Simulation summary

Within DFT-PBEsol, a neutral native N interstitial in ScInGaN$_3$ (space group P3m1) (pure-element reservoirs, 24-atom supercell) is found to have a formation energy of 2.96 eV.
Within DFT-PBE, the (100) face of ordered Si$_{0.5}$Ge$_{0.5}$ (space group Imm2) (7.9 Å slab, dangling bonds saturated with H) is found to have a computed band gap of 1.27 eV. Measurements on Si0.5Ge0.5 (alloy, amorphous) find an optical gap of 1.43 eV (film, hydrogenated a-Si,Ge:H, about 50 at.% Ge, magnetron sputtered, Tauc plot).
Al replacing Ru in RuIrO$_4$ (space group P$\bar{4}$2$_1$m) (substitution level 1/4) was studied in TPSS (remark: doubtful: it includes the strain energy of another functional's geometry), where its substitution energy equals -4.80 eV.
ordered Ta$_{0.25}$Nb$_{0.75}$P (space group C2) was studied in DFT-PBEsol, where its mean distance from Nb to its 6 nearest neighbours equals 2.521 Å and its mean distance from Ta to its 6 nearest neighbours equals 2.520 Å.
The (001) face of Ta$_2$NbGe$_6$ (space group C222) (slab thickness = 13.5 Å) was studied in DFT-PBEsol, where its density of states within about 0.2 eV of the Fermi level equals 0.647 states/eV per atom.
Within DFT-PBEsol, the (001) face of yttrium niobate (space group P2/c) (slab thickness = 10.5 Å) is found to have a computed smallest direct gap of 3.563 eV. Measurements on bulk YNbO4 (monoclinic fergusonite, C2/c) find a band gap of 4.55 eV (powder, UV-vis diffuse reflectance).
The (11$\bar{2}$0) face of lead sulfide (space group P6$_3$mc) (slab thickness = 8.2 Å) was studied in DFT-PBE, where its ionization potential equals 4.60 eV. In experiments on PbS (Fm-3m), the ionisation energy is 5 eV (photoemission threshold).
Within DFT-PBEsol, a neutral Li interstitial defect in tungsten trioxide (space group Pm$\bar{3}$m) (32-atom simulation cell) (remark: doubtful) is found to have a net spin moment of the cell of 0.079 μB and a largest spin moment on one atom of 0.010 μB.